Ni5Ti in Cmmm by vdW-DF-cx → calculated band gap 0.00 eV
LuOPZn in R-3m, -2.4% [1-100] uniaxial strain, lateral dimensions fixed by r2SCAN0 → calculated band gap 2.45 eV
AlLa3S in Pm-3m, same cell size and shape as La3ScS by r²SCAN (remark: without LO-TO splitting) → top optical phonon 334 cm⁻¹
AsCl3FRb in P1 by HSE06 → calculated band gap 4.68 eV
GeSi3TiW in C2 by MS2 (remark: doubtful: it includes the strain energy of another functional's geometry) → energy of formation -0.26 eV per atom
GaSnTi4 in C2/m by HSE06 → energy of formation -0.37 eV per atom
NbTaS3Se in P3m1 by r²SCAN → calculated band gap 0.00 eV
Br5ClNa2V2 in Amm2 by r²SCAN (remark: not the ground state; doubtful: two programs disagree under PBEsol) → largest spin moment on one atom 2.616 μB
CNbRuW in P-6m2 by PBEsol → energy of formation -0.19 eV per atom
wurtzite cadmium oxide, +4.5% (10-10) biaxial strain by LDA → volume 15.8 Å³ per atom [expt.: unstrained CdO (Fm-3m): volume 12.95 Å³/atom (diffraction)]
InBN2 in P-4m2, +0.75% biaxial strain in the (110) plane by PBEsol → lowest optical phonon at the zone centre (negative if imaginary) 239.2 cm⁻¹, mean lattice thermal conductivity at 300 K 36.07 W/(m K), lattice thermal conductivity across the c axis at 300 K 39.30 W/(m K), lattice thermal conductivity along the c axis at 300 K 29.60 W/(m K), mean lattice thermal conductivity at 300 K with a single isotope of each element 36.38 W/(m K)
CuScSi in P-62m by r²SCAN (remark: doubtful) → resistivity from phonons at 300 K (in the basal plane) 42.84 μΩ cm, resistivity from phonons at 300 K (along c) 17.77 μΩ cm, electron-phonon coupling constant λ 0.120, electrons' mean free path at 300 K 15.78 nm
Na3As-type sodium phosphide by LDA → volume 21.8 Å³ per atom [expt.: volume 23.32 Å³/atom (165 K, diffraction)]
CN3Nb4 in P2/m by r²SCAN → volume 10.8 Å³ per atom
GeOsZr in P-62m by r2SCAN+SOC → density of states within about 0.2 eV of the Fermi level 0.441 states/eV per atom
CrAlCl6 in R-3 by HSE06 → density 2.922 g/cm³, mean distance to the nearest neighbour 2.341 Å, lattice constant a 5.984 Å, lattice constant c 16.03 Å, mean distance from the Cl site to its 2 nearest neighbours 2.352 Å